Benchmark for CdAu2F12 (C2/c)

Volume. In the lab it is 14.52 Å³/atom (diffraction). Calculations give 14.6 Å³/atom with r2SCAN meta-GGA.